Computed values

Mg5B2 [R-3m, rhombohedral]
functional: r2SCAN
volume: 16.8 Å³ per atom

InSiPS2 [P2]
functional: r2SCAN+rVV10
volume: 22.9 Å³ per atom

CuMnBO3 [P1, triclinic]
functional: r2SCAN+U
volume: 11.6 Å³ per atom

Li2GeIrO6 [P2/c, monoclinic]
functional: r2SCAN
volume: 10.0 Å³ per atom

NiFe2O4 [Cm]
functional: r2SCAN+U
volume: 10.4 Å³ per atom

InSi2Sb [P21]
functional: r2SCAN+rVV10
volume: 27.7 Å³ per atom

LaScHfO5 [P212121]
functional: r2SCAN
volume: 14.2 Å³ per atom

Ca10Ni29H34 [P4/mmm, tetragonal]
functional: r2SCAN
volume: 9.2 Å³ per atom

RbCuO [Cmcm, orthorhombic], no spin
functional: r2SCAN+U
volume: 23.5 Å³ per atom
observed: RbCuO (I4/m): volume 22.12 Å³/atom (diffraction)

SrYO2 [P21/m]
functional: r2SCAN
volume: 18.7 Å³ per atom

Mn3RuGaSb5 [R3m]
functional: r2SCAN+rVV10
volume: 22.5 Å³ per atom

Ag2InGe [P21/m]
functional: r2SCAN
volume: 20.3 Å³ per atom

V2MoS6 [R-3m]
functional: r2SCAN+rVV10
volume: 17.9 Å³ per atom

ZrCoSi [P4/nmm, tetragonal]
functional: r2SCAN
volume: 14.9 Å³ per atom

Ba3Ru2P4 [P41212]
functional: r2SCAN
volume: 27.0 Å³ per atom

MoS2 [I-42d, tetragonal]
functional: r2SCAN+D4
volume: 24.1 Å³ per atom
observed: MoS2 (R3m): volume 17.61 Å³/atom (diffraction)

Sc2Si [R-3]
functional: r2SCAN
volume: 20.3 Å³ per atom

Y4FeTaO10 [Pm, monoclinic]
functional: r2SCAN+U
volume: 13.1 Å³ per atom

Ti3VFe2C [Fd-3m, cubic]
functional: r2SCAN
volume: 13.0 Å³ per atom

Al2TiO5 [C2/c, monoclinic], no spin
functional: r2SCAN
volume: 9.4 Å³ per atom

ScCo6In4Ga2 [P6/mmm, hexagonal]
functional: PBEsol
volume: 14.6 Å³ per atom

Mn2CuHg [Fm-3m, cubic]
functional: r2SCAN
volume: 15.7 Å³ per atom

LiTa3Ir3AlSn2 [Imm2, orthorhombic]
functional: r2SCAN
volume: 17.6 Å³ per atom

Cs2Au3 [Immm, orthorhombic]
functional: r2SCAN
volume: 31.7 Å³ per atom